First-principles data

hexagonal germania by PBEsol → lowest optical phonon frequency at Γ (imaginary shown as negative) 114.3 cm-1, average high-frequency dielectric constant 3.207, directionally averaged long-wavelength refractive index 1.791, birefringence (n_e − n_o) 0.033 [measured: refractive index = 1.735 (quartz), size of the birefringence = 0.04 (hexagonal); GeO2 (P42/mnm): electronic permittivity = 4.4 (along c)]
In6NbTiSc4 in No. 139 by PET-OMat-S (machine-learned potential) → lowest optical phonon frequency at Γ (imaginary shown as negative) 66.66 cm-1
AsOF in No. 2, P = 4 GPa by rVV10 → lowest optical phonon frequency at Γ (imaginary shown as negative) -254.9 cm-1
ScYAl2N4 in P2/m by PBEsol → lowest optical phonon frequency at Γ (imaginary shown as negative) 123.5 cm-1
IrRu5CrTi in No. 38, P = 12 GPa by PET-OMat-S (machine-learned potential) → lowest optical phonon frequency at Γ (imaginary shown as negative) 108.4 cm-1
InAl2NP2 in P3m1 by r2SCAN → lowest optical phonon frequency at Γ (imaginary shown as negative) 78.13 cm-1
HfV2S4Se2 in P-3m1, on the lattice of TiV2S4Se2 by rVV10 → lowest optical phonon frequency at Γ (imaginary shown as negative) 27.62 cm-1
Y2Fe4Si3Ge in Amm2, -1.2% biaxial strain in the (001) plane by PBEsol → lowest optical phonon frequency at Γ (imaginary shown as negative) 105.8 cm-1
ordered Sc0.5Al0.5N in No. 156, P = 5 GPa by r2SCAN → lowest optical phonon frequency at Γ (imaginary shown as negative) 213.8 cm-1, mean κ_lat (T = 300 K) 78.58 W/m·K, κ_L perpendicular to c at 300 K 85.69 W/m·K, κ_L along the c axis at 300 K 64.36 W/m·K, average lattice thermal conductivity of the isotopically pure crystal at 300 K 78.62 W/m·K
Al5Rh3 in No. 187 by HSE06 → lowest optical phonon frequency at Γ (imaginary shown as negative) 53.68 cm-1
TiAs2O6F2 in No. 147, cell parameters taken from TiP2O6F2 by r²SCAN+D3(BJ) → lowest optical phonon frequency at Γ (imaginary shown as negative) 97.15 cm-1
ordered ZnSn0.75Ge0.25N2 in No. 1, P = 15 GPa by HSE06 → lowest optical phonon frequency at Γ (imaginary shown as negative) 101.8 cm-1
Ag2RbFrTe2 in No. 164, P = 1.5 GPa by HISS → lowest optical phonon frequency at Γ (imaginary shown as negative) 39.84 cm-1
AlNbZr in No. 194 by PBEsol → lowest optical phonon frequency at Γ (imaginary shown as negative) 101.7 cm-1
La2SeO5 in No. 39, P = 4 GPa by r2SCAN → lowest optical phonon frequency at Γ (imaginary shown as negative) 25.64 cm-1, average high-frequency dielectric constant 3.855, directionally averaged long-wavelength refractive index 1.963
Ga2AlPAs2 in I-4m2 by PET-OMAD-S (machine-learned potential) → lowest optical phonon frequency at Γ (imaginary shown as negative) 72.52 cm-1, mean κ_lat (T = 300 K) 31.54 W/m·K, κ_L perpendicular to c at 300 K 34.95 W/m·K, average lattice thermal conductivity of the isotopically pure crystal at 300 K 32.17 W/m·K